Computed values

Q: What does LDA give for NaCl-type lithium hydride (+1% uniaxial strain parallel to [111])?
A: The volume is 7.5 Å³/atom.
Experimentally, unstrained LiH (Fm-3m) has a volume of 8.45 Å³/atom (diffraction).

Task: estimate the PW91+U result for LaTiO2Te (P4/mmm).
Answer: density of states within about 0.2 eV of the Fermi energy 0.345 states/eV per atom, spin polarization near the Fermi level 68.27 % and largest atomic spin magnetic moment 0.579 Bohr magnetons

Q: What does r2SCAN give for Co2TiRuSi8 (Pmm2) (lattice parameters set to Co2NiRuSi8 values)?
A: The density of states within about 0.4 eV of the Fermi energy is 0.342 states/eV per atom.

Q: What does r2SCAN+D4 give for RbLiClBr (R3m)?
A: The electron effective mass is 0.43 m₀.